First-principles data

PBE0 gives Hg3Tl2S4 in C2/c, No. 15 a theoretical bandgap of 3.16 eV. Measurements on it find an optical gap of 2.05 eV (at an unstated temperature).
RPBE, Reuss's bound, as under hydrostatic pressure predicts that Cd2SiO4 in Fddd has a bulk modulus of 83 GPa. In experiments on it, the bulk modulus is 119.5 GPa (thenardite structure, high-pressure structure refinement).
vdW-DF-cx predicts that NdPO4 in P21/c (remark: 4f levels left out) has a theoretical Eg (direct) of 5.89 eV.
revPBE+D3 predicts that L21 InTiPd2 has a site-resolved spin magnetic moment of Ti of 0.00 Bohr magnetons.
r²SCAN+D3 predicts that delafossite copper gallium oxide in R-3m, No. 166 (remark: the highest polar mode's) has a TO phonon frequency at Γ of 631 cm⁻¹.
vdW-DF2 predicts that tetragonal TlSe in I4/mcm has an average volume per atom of 33.7 Å3/atom. Experiment gives it a volume of 28.02 Å³/atom (diffraction).
LDA predicts that sigma-AlTa2 in P4_2/mnm, No. 136 has an E_form of -0.24 eV/atom. In experiments on it, the formation enthalpy is -34.2 kJ/mol (298 K, Knudsen effusion mass spectrometry).
B3LYP gives OsSb2 in Pnnm (on the r2SCAN structure) a theoretical bandgap of 1.25 eV. Experiment gives it a band gap of 0.2 eV.
HSE06+D3 predicts that beryllonite (NaBePO4) in P21/c has an ε_inf of 2.41.
r²SCANh predicts that GaNb4S8 in F-43m has a unit-cell edge length a of 10.008 Å. As measured, it has a = 9.987 Å (50 K, diffraction).
PBE0 gives rock-salt AgBr in Fm-3m an E_form of -0.50 eV/atom. Experiment gives AgBr (Fm-3m) a formation enthalpy of -100.4 kJ/mol (bromargyrite, 298 K).
revPBE+D3 predicts that α-cesium chloride (remark: without LO-TO splitting) has a maximum zone-center phonon frequency (no LO-TO splitting) of 80 cm⁻¹. In experiments on CsCl (Pm-3m), the highest zone-centre phonon is 101 cm⁻¹ (film, far-infrared transmission).